DFT results

Calculations on bismuth oxide (Bi4O7) (P-1, no. 2) with HSE06 yield a calculated energy band gap of 2.18 eV. As measured, it has a band gap of 1.82 eV (powder, UV-vis diffuse reflectance). Calculations on GaAl2P3 (Cc) with HSE06 yield a calculated energy band gap of 2.29 eV.